{"compound": "tetragonal Ni2Fe3", "space_group": "P4/mmm, No. 123", "system": "under biaxial strain of -2.4% in the (001) plane", "method": "PET-OMat-S (machine-learned potential)", "mean atomic volume [Å³ per atom]": 10.9}
{"compound": "rhombohedral ordered Ga0.6In0.4N", "space_group": "R-3m, No. 166", "method": "HSEsol", "computed electronic band gap [eV]": 1.35, "experiment": "Ga0.6In0.4N (alloy, P63mc): band gap = 2.05 eV (film, optical transmission)"}
{"compound": "trigonal TlKCl2", "space_group": "P-3m1, No. 164", "system": "keeping the KTlBr2 lattice", "method": "PET-MAD-S 1.6 (machine-learned potential)", "lowest ω_opt(Γ) (< 0 if imaginary) [1/cm]": 12.80}
{"compound": "trigonal Al2GaN3", "space_group": "P3m1, No. 156", "system": "under biaxial strain of -0.5% in the (0001) plane", "method": "PET-MAD-S 1.6 (machine-learned potential)", "mean atomic volume [Å³ per atom]": 10.7}